* Co4HfTaSi4 [Cmmm]: PBE mean atomic volume 13.0 A^3/atom
* AlP [#216], on the lattice of AlAs: TPSS VRH shear modulus G 45.01 GPa, VRH-averaged elastic modulus E 104.1 GPa, C11 95.64 GPa, C12 27.98 GPa, C44 54.49 GPa
* InS [#194], started as P63/mmc: HSE06 calculated min. direct gap 1.625 eV [lab value: InS (Pnnm): smallest direct gap 2.45 eV (single crystal, 290 K, electroreflectance)]
* rock-salt RbBr [Fm-3m], at 2 GPa: r2SCAN mean atomic volume 37.3 A^3/atom [lab value: RbBr (Fm-3m) at ambient pressure: volume 40.65 Å³/atom (diffraction)]
* HfNbCN [R3m]: PET-OMat-S (machine-learned potential) mean atomic volume 11.7 A^3/atom
* CoPdBiAs [Pmm2]: revTPSS D(E) averaged from about 0.2 eV below to about 0.2 eV above EF 0.739 states/eV per atom
* PtFeCo [#107]: MACE-MPA-0 (machine-learned potential) (remark: doubtful: it relaxed to a cell whose proportions differ from the given one's by over 8%; without LO-TO splitting) highest phonon wavenumber at q = 0 (without LO–TO splitting) 210 cm^-1
* PX-phase PbTiO3, -2% uniaxial strain along [001]: PBE mean atomic volume 15.3 A^3/atom [lab value: unstrained PbTiO3 (I4/m): volume 14.65 Å³/atom (293 K, diffraction)]
* ordered Mg0.5Cd0.5S0.625Se0.375 [#160]: PBEsol average electron effective mass 0.17 mₑ
* TiNbRu2 [#123]: PET-MAD-S 1.6 (machine-learned potential) enthalpy of formation -0.56 eV atom⁻¹
* anatase TiO2 [#141]: PBE0 calculated electronic band gap 4.38 eV [lab value: band gap 3.25 eV (anatase)]
* HfTe5, free-standing 2D crystal, +3% biaxial strain in its plane: PBEsol (remark: doubtful) vacuum work function 4.68 eV
* MoReSe4 [#187]: vdW-DF-cx calculated electronic band gap 0.00 eV
* CdPbSe2 [R-3m]: LDA enthalpy of formation -0.54 eV atom⁻¹
* In2GaSe4, free-standing 2D crystal, +3% biaxial strain in its plane: PBEsol D(E) averaged from about 0.2 eV below to about 0.2 eV above EF 0.413 states/eV per atom, E_strain 10.63 meV per atom, mean in-plane 2D stress (positive = tensile) 2.727 N/m
* InAl3P2As2 [Pm], +0.8% biaxial strain in the (001) plane: SevenNet-0 (machine-learned potential) mean atomic volume 23.6 A^3/atom
* ScZr3Si4 [#44], +1% biaxial strain in the (001) plane: LDA D(E) averaged from about 0.2 eV below to about 0.2 eV above EF 0.476 states/eV per atom
* In2AlN2As [#44]: r2SCAN calculated electronic band gap 0.00 eV
* ordered In0.5Al0.5P [#156]: GLLB-SC average electron effective mass 0.40 mₑ
* β-Fe2PO5, at 5 GPa: LDA D(E) averaged from about 0.4 eV below to about 0.4 eV above EF 0.554 states/eV per atom, highest spin moment of any atom 3.826 μ_B [lab value: Fe2PO5 (Pnma) at ambient pressure: ordered moment 4.22 μB (for Fe, the larger of two iron sites, at 12.1 K)]
* CsCl-type MgPd, +1% uniaxial strain along [001]: AM05 mean atomic volume 15.7 A^3/atom [lab value: unstrained MgPd (Pm-3m): volume 15.78 Å³/atom (diffraction)]
* SnCuO2, free-standing 2D crystal, +3% uniaxial strain in its plane, at right angles to a shortest lattice vector: SevenNet-l3i5 (machine-learned potential) E_strain 4.570 meV per atom, uniaxial stress as force per unit width (positive for tension) 1.307 N/m
* CuZnO2 [P3m1]: PBEsol enthalpy of formation -0.92 eV atom⁻¹
* GeS [R3m], -4.5% biaxial strain in the (0001) plane: optB86b-vdW mean atomic volume 20.1 A^3/atom [lab value: unstrained GeS (Pnma): volume 20.54 Å³/atom (diffraction)]